Calculated properties

When InBa (Pm3̄m) is calculated with AM05, the density of states N(E) averaged over approximately E_F ± 0.2 eV is 0.838 states/eV per atom and the average electron speed at the Fermi level is 4.947 10⁵ m/s. We ran HSE06@PBE on Tl₂ClI (Amm2) ((001) biaxial strain, ε = -2.4%) and found that its calculated minimum vertical band gap is 2.199 eV. We ran DFT (PBE) on Heusler SnCo₂Ti (under uniaxial strain of +2% in the [110] direction) (remark: doubtful) and found that its density of states N(E) averaged over approximately E_F ± 0.2 eV is 0.314 states/eV per atom and its spin polarisation of the electronic states near the Fermi level is 68.93 %. We ran PBE+U on CrNaCsF₆ (Imma) and found that its maximum site-projected spin moment is 2.050 μB. When SnHf₂SiO₈ (I4̄m2) (under biaxial strain of +4.5% in the (100) plane, other dimensions fixed) is calculated with PBE0@PBE, the calculated bandgap is 5.15 eV. We ran DFT (PBE) on In2GaScN4 (Cm) and found that its crystallographic density D_x is 5.694 g/cm^3, its mean NN distance is 2.061 Å, its cell length a is 12.67 Å, its b lattice parameter is 3.469 Å, its unit cell dimension c is 6.011 Å and its conventional unit cell angle β is 117.9 °. We ran DFT-LDA on Na₅RbS₆ (Amm2) ((010) biaxial strain, ε = +1.5%) and found that its longest S–neighbour distance in the first coordination sphere is 2.151 Å and its lattice strain Δd/d_0 of the (010) planes is -1.242 %. When CsLaO2 (P4mm) is calculated with HSE06@PBE, the calculated bandgap is 2.85 eV. When Cu₂Li (P6/mmm) is calculated with MACE-MPA-0 (machine-learned potential), the mean atomic volume is 13.0 Å^3/atom. When PtCo₆Fe (P4/mmm) ((110) biaxial strain, ε = -0.75%) is calculated with PET-OMat-S (machine-learned potential), the total energy per atom referenced to zero strain is 1.297 meV atom⁻¹ and the mean in-plane stress σ_∥ (positive = tensile) is -2.396 GPa. When SnSi₃ (Fmm2) ((010) biaxial strain, ε = +0.75%) is calculated with SevenNet-l3i5 (machine-learned potential), the total energy per atom referenced to zero strain is 0.943 meV atom⁻¹ and the mean in-plane stress σ_∥ (positive = tensile) is 0.797 GPa. We ran DFT (PBEsol) on GeSi5N8 (F-43m) and found that its minimum optical phonon frequency ω_min at the Γ point (imaginary modes negative) is 283.0 1/cm, its direction-averaged optical dielectric constant is 5.490, its long-wavelength index of refraction (isotropic average) is 2.343 and its n_e − n_o is 0.000. When rutile (titanium dioxide) ((001) biaxial strain, ε = +1%) is calculated with DFT (PBEsol) (remark: without LO-TO splitting), the maximum zone-center phonon frequency (no LO-TO splitting) is 778 1/cm. Measurements on unstrained TiO2 (P42/mnm) find a highest zone-centre phonon of 828 cm⁻¹ (300 K, polarised Raman). When TiCdO₂Cl₂ (Pmm2) is calculated with MACE-MPA-0+D3(BJ) (machine-learned potential), the formation energy from the elements is -2.02 eV per atom. When Li4PCl (R-3m) (-1% biaxial strain in the (0001) plane) is calculated with revPBE+D3(BJ), the m_e* is 0.37 m₀. When GaNi₂As (Pmn2₁) (under uniaxial strain of +2% in the [010] direction, other dimensions fixed) is calculated with DFT (PBE), the density of states N(E) averaged over approximately E_F ± 0.2 eV is 0.397 states/eV per atom, the total energy per atom referenced to zero strain is 2.894 meV atom⁻¹ and the uniaxial stress σ (positive in tension) is 3.481 GPa. When CuAgZr₂Si₄ (P4̄m2) (under uniaxial strain of +1% in the [110] direction) is calculated with DFT (PBEsol), the mean atomic volume is 15.9 Å^3/atom. We ran TPSS on InScN2 (P-4m2) and found that its calculated bandgap is 1.25 eV. We ran Stillinger-Weber (force field) on Zn₂STe (R3m) (under uniaxial strain of +2.25% in the [0001] direction) and found that its total energy per atom referenced to zero strain is 3.648 meV atom⁻¹ and its uniaxial stress σ (positive in tension) is 2.131 GPa. When alpha-germanium nitride (at p = 4 GPa) is calculated with PET-MAD-S 1.6 (machine-learned potential), the minimum optical phonon frequency ω_min at the Γ point (imaginary modes negative) is 114.9 1/cm. When MnCdSeTe (R3̄m) is calculated with PET-OMat-S (machine-learned potential) (remark: doubtful: it relaxed to a cell whose proportions differ from the given one's by over 8%), the mean atomic volume is 24.1 Å^3/atom. We ran DFT (PBEsol) on MnMg₄O₅ (I4/mmm) and found that its density of states N(E) averaged over approximately E_F ± 0.2 eV is 0.054 states/eV per atom, its spin polarisation of the electronic states near the Fermi level is 11.44 % and its maximum site-projected spin moment is 4.226 μB. When PbAl2HfO6 (P4/mmm) is calculated with PET-OMat-S+D3(BJ) (machine-learned potential), the mean atomic volume is 10.2 Å^3/atom. When vaterite calcium carbonate (Ama2 model) is calculated with MACE-MPA-0 (machine-learned potential), the formation energy from the elements is -2.41 eV per atom. When CaCO3 (calcite, R-3c) is measured, the formation enthalpy is -1206.9 kJ/mol (298 K).